Compound & Space group & Case & Functional & Result & expt. \\
\hline
SrBiCuTe3 & Cmcm, no. 63 & - & r2SCAN+rVV10 & V/N 30.1 A^3/atom & - \\
SrMnSi2O6 & C2, no. 5 & - & r2SCAN+U & D_calc 3.83 g cm⁻³; energy relative to the most stable decomposition products 81 meV per atom & - \\
RbK2YV2O8 & P-3m1, no. 164 & - & HSE06 & calculated E_gap 4.98 eV & - \\
Cd2FeOCl5 & P2/m, no. 10 & - & r2SCAN+U & D_calc 3.19 g cm⁻³; energy relative to the most stable decomposition products 77 meV per atom & - \\
Ba2GdNbO6 & I4/m & - & HSE06 & calculated E_g (direct) 4.57 eV & - \\
NbS2Br2 & P-1 & - & r2SCAN+D4 & magnetic moment 0.00 μB per atom & - \\
Li2CrCl4 & C2/m & - & r2SCAN+U & magnetic moment 0.00 μB per atom & - \\
Cs2CuVTe4 & Fddd, no. 70 & - & PBE & D_calc 4.61 g cm⁻³; energy relative to the most stable decomposition products -48 meV per atom; cohesive energy per atom 3.14 eV/atom & - \\
Li5EuGe2 & R-3m, no. 166 & - & r2SCAN+rVV10 & V/N 19.7 A^3/atom & - \\
EuPd2Bi2 & P4/nmm, no. 129 & - & r2SCAN & ΔE_f -0.62 eV/atom & - \\
LuRhO3 & R-3, no. 148 & without spin polarization & r2SCAN & ΔE_f -2.28 eV/atom & LuRhO3 (Pnma): formation enthalpy -1180 kJ/mol, or -2.45 eV per atom (at 298 K, by a solid-electrolyte electrochemical cell) \\
Y5Ni2Sb & I4/mcm & - & r2SCAN & ΔE_f -0.56 eV/atom & - \\